Calculated properties

r²SCANh run on rhombohedral MgCaO2 in R-3m, No. 166, -0.8% isotropic strain within the (0001) plane finished: computed smallest direct gap = 6.155 eV
PBEsol run on orthorhombic Ag3NbS2Te2 in Cmm2, No. 35 finished: electron effective mass = 1.01 electron masses
MACE-MPA-0 (machine-learned potential) run on monoclinic Ba3Zn2As4 in C2/m, No. 12 finished: volume = 28.7 Å³ per atom; vs experiment: volume = 28.08 Å³/atom (296 K, diffraction)
r²SCAN+D3(BJ)-ATM run on Sr2OsH6 in Fm-3m finished: static dielectric constant = 9.4